First-principles data

1. TiTa4VC4 (C2/m): LDA DOS near E$_{F}$ (about ±0.2 eV) 0.256 states/eV per atom
2. Ti$_{3}$Nb$_{2}$N$_{5}$ (R$\bar{3}$m), -1.6% isotropic strain within the (10$\bar{1}$0) plane: PET-OMAD-S (machine-learned potential) atomic volume 9.6 Å^3/atom
3. MnPdPtCo (P4mm): MACE-MPA-0 (machine-learned potential) (remark: doubtful: it relaxed to a cell whose proportions differ from the given one's by over 8%) ΔH$_{f}$ -0.07 eV/atom
4. L10 NiCu: PBEsol (remark: doubtful) DOS near E$_{F}$ (about ±0.2 eV) 1.145 states/eV per atom
5. VMoO$_{5}$ (I4mm): PET-OMAD-S (machine-learned potential) atomic volume 16.3 Å^3/atom; vs observed: VMoO5 (P4/n): volume 13.30 Å³/atom (diffraction)
6. HfTaC$_{2}$ (Cm), -2% isotropic strain within the (001) plane: r2SCAN first-shell Hf bond distance (max.) 2.306 Å, out-of-plane strain ε$_{⊥}$ for the (001) orientation 1.004 %
7. rh-In$_{2}$O$_{3}$, +2.4% isotropic strain within the (0001) plane: LAK hole effective mass (harmonic mean over directions) 2.641 m0, strain energy per atom 12.83 meV atom⁻¹, average in-plane stress (σ$_{xx}$ + σ$_{yy}$)/2 (tensile > 0) 7.091 GPa
8. MnV$_{2}$O$_{6}$ (C2/m): PBEsol atomic volume 12.9 Å^3/atom; vs observed: volume 11.39 Å³/atom (diffraction)
9. NbTi2MoS8 (P-6m2), +0.8% uniaxial strain along [11-20]: PBE+D3(BJ) c 23.47 Å, crystallographic density D$_{x}$ 4.133 g/cm^3, average nearest-neighbor distance 2.425 Å, shortest center-to-vertex distance in the Nb coordination polyhedron 2.454 Å, first-shell Nb bond distance (max.) 2.460 Å, strain averaged over the two transverse directions -0.205 %
10. AlIn$_{3}$AsSb$_{3}$ (R3m): PET-OMat-S+D3(BJ) (machine-learned potential) Hill-averaged shear modulus G$_{H}$ 21.80 GPa, aggregate Young's modulus Y (VRH) 56.74 GPa, elastic stiffness constant C$_{11}$ 82.32 GPa, elastic stiffness constant C$_{12}$ 32.44 GPa, elastic stiffness constant C$_{13}$ 27.64 GPa, elastic stiffness constant C$_{33}$ 87.91 GPa
11. W$_{2}$GeSiO$_{8}$ (Imm2): SevenNet-l3i5 (machine-learned potential) lowest zone-center optical phonon frequency (negative if imaginary) 96.91 cm^-1
12. Cd5S3Se2 (R3m), -1% biaxial strain in the (0001) plane: PET-OMAD-S+D3(BJ) (machine-learned potential) strain energy per atom 1.474 meV atom⁻¹, average in-plane stress (σ$_{xx}$ + σ$_{yy}$)/2 (tensile > 0) -0.925 GPa
13. HfReS$_{2}$Se$_{2}$ (P3m1): rev-vdW-DF2 DOS near E$_{F}$ (about ±0.2 eV) 0.541 states/eV per atom
14. MgSn$_{3}$Cd$_{2}$O$_{6}$ (P4mm), under 3 GPa pressure: rev-vdW-DF2 lattice constant a 3.964 Å, c 11.68 Å, crystallographic density D$_{x}$ 6.345 g/cm^3, average nearest-neighbor distance 2.171 Å
15. LiCdAuSn (F$\bar{4}$3m): r²SCAN+D3(BJ) (remark: doubtful) mean Fermi speed 10.98 10⁵ m/s
16. Cu: PBEsol lattice constant a 3.558 Å, crystallographic density D$_{x}$ 9.373 g/cm^3, average nearest-neighbor distance 2.516 Å; vs observed: a = 3.62 Å (fcc, 300 K), density 8.9 g/cm³ (fcc, 298 K)
17. FeCoNi (Amm2), +1.5% biaxial strain in the (001) plane: PBEsol lattice constant a 4.104 Å, length of lattice vector b 2.487 Å, c 12.71 Å, crystallographic density D$_{x}$ 8.877 g/cm^3, average nearest-neighbor distance 2.448 Å, shortest center-to-vertex distance in the Ni coordination polyhedron 2.440 Å
18. Sr$_{2}$InTaO$_{6}$ (I4/m), keeping the Sr$_{2}$GaTaO$_{6}$ lattice: rev-vdW-DF2 calculated electronic band gap 4.82 eV; vs observed: unstrained Sr2InTaO6 (P21/c): band gap 3.84 eV (powder, diffuse reflectance)
19. InAl$_{2}$N$_{3}$ (P3m1): LDA (VWN) calculated electronic band gap 1.22 eV
20. As$_{4}$S$_{4}$TeSe (Imm2), uniaxial strain ε = -3% along [100]: LDA (remark: doubtful: it relaxed to a cell whose proportions differ from the given one's by over 8%) atomic volume 23.0 Å^3/atom
21. Y$_{2}$BiO$_{2}$ (I4/mmm): LDA (remark: doubtful) DOS near E$_{F}$ (about ±0.2 eV) 0.119 states/eV per atom
22. NiTa$_{2}$ (Fm$\bar{3}$m), uniaxial strain ε = +1.6% along [001]: LAK calculated electronic band gap 0.00 eV; vs observed: unstrained NiTa2 (C16, I4/mcm): band gap 0 eV (a metal, no gap)
23. HfTiIr$_{2}$Si$_{4}$ (Pm), under uniaxial strain of -3% in the [010] direction, other dimensions fixed: r2SCAN average nearest-neighbor distance 2.402 Å, shortest center-to-vertex distance in the Hf coordination polyhedron 2.449 Å, first-shell Hf bond distance (max.) 2.979 Å
24. AsPN2Br4 (Cm): PBE+D3(BJ) ΔH$_{f}$ -0.20 eV/atom
25. Bi2S3, sheet, -2% biaxial strain in its plane: HSE06 E$_{vac}$ − E$_{CBM}$ 4.05 eV
26. ScSbSe$_{2}$Te, sheet: PBE (remark: doubtful) E$_{vac}$ − E$_{CBM}$ 3.86 eV
27. AsNbO$_{4}$ (Pmn2$_{1}$), under uniaxial strain of +2.4% in the [001] direction, other dimensions fixed: HSE06@PBE calculated electronic band gap 4.12 eV
28. CoNiAl$_{2}$ (Cmmm), +0.5% isotropic strain within the (001) plane: PBEsol atomic volume 11.6 Å^3/atom
29. monoclinic NiP2 (C2/c), +0.8% biaxial strain in the (100) plane: MACE-MPA-0+D3(BJ) (machine-learned potential) strain energy per atom 2.418 meV atom⁻¹, average in-plane stress (σ$_{xx}$ + σ$_{yy}$)/2 (tensile > 0) 3.374 GPa
30. ZrW$_{2}$VSi$_{4}$ (Pmm2), under 4 GPa pressure: PBE atomic volume 15.0 Å^3/atom
31. Ba$_{2}$MnReSb$_{4}$ (I$\bar{4}$m2), under uniaxial strain of +1.5% in the [110] direction, other dimensions fixed: PBE average nearest-neighbor distance 3.005 Å, shortest center-to-vertex distance in the Re coordination polyhedron 2.696 Å, first-shell Re bond distance (max.) 2.696 Å
32. NaNF$_{6}$ (Fm$\bar{3}$m): AM05 atomic volume 14.3 Å^3/atom